Simulation summary

At the r2SCAN+U level, Rb2NaMoF6 [Fm-3m] shows a √⟨u²⟩ per Cartesian component for Rb at 0 K of 0.052 Å, a √⟨u²⟩ per Cartesian component for Na at 0 K of 0.059 Å, a √⟨u²⟩ per Cartesian component for Mo at 0 K of 0.036 Å and a √⟨u²⟩ per Cartesian component for F at 0 K of 0.074 Å.
According to r²SCAN, TaW3 [P4/mmm] has a resistivity ρa at room temperature of 4.2 uOhm cm and an electrical resistivity along the c axis at room temperature of 4.2 uOhm cm.
According to r²SCAN, rhombohedral CaSc2TiO6 [R3, #146] (T = 600 K) has a single-grain lattice thermal conductivity κl (a axis, 100 nm grain) of 3.2 W m-1 K-1, a b-axis lattice thermal conductivity of a single 100 nm grain of 3.2 W m-1 K-1 and a lattice thermal conductivity κL of an individual 100 nm crystallite along the c axis of 2.9 W m-1 K-1.
At the r2SCAN+U level, orthorhombic V2O3F [Amm2, #38] (T = 300 K) shows a lattice thermal conductivity (kL) of 17 W m-1 K-1, a lattice thermal conductivity without isotope scattering of 17 W m-1 K-1, a lattice thermal conductivity of a polycrystal with 100 nm grains of 12 W m-1 K-1, a thermal diffusivity of the lattice of 5.7 mm²/s, a constant-volume volumetric heat capacity ρc_v of 3.00 MJ/(m³ K) and a heat-capacity-weighted mean anharmonic linewidth relative to frequency (%) of 1.2.
According to r²SCAN, tetragonal Ba2HfO2S2 [I4/mmm, #139] has a highest phonon frequency ω_max of 632 cm-1, a highest long-wavelength LO phonon frequency ωLO of 453 cm-1, a phonon band centre of 211 cm-1, a Debye characteristic temperature from the first moment of the phonon spectrum of 405 K, a largest gap in the vibrational density of states (VDOS) of 0 cm-1 and a ZPVE of 39.2 meV per atom.
According to r²SCAN, AgMgF3 [R-3c] has a minimum Mg–F interatomic distance of 1.98 Å and a minimum Ag–F interatomic distance of 2.43 Å.
According to r²SCAN, orthorhombic Ba5Si2N6 [P2_12_12_1, #19] has a Fröhlich coupling constant α for electrons of 1.94, a binding energy of the electron polaron of 89 meV, an electron polaron mass of 1.2 mₑ and an average energy of the polar longitudinal-optic modes of 45 meV.
At the r²SCAN level, tetragonal GaN (gallium mononitride) [P4_2/mnm, #136] (remark: without LO-TO splitting) shows a highest-frequency Γ mode without LO–TO splitting of 751 cm-1. Experiment gives GaN (F-43m) a highest zone-centre phonon of 552 cm⁻¹.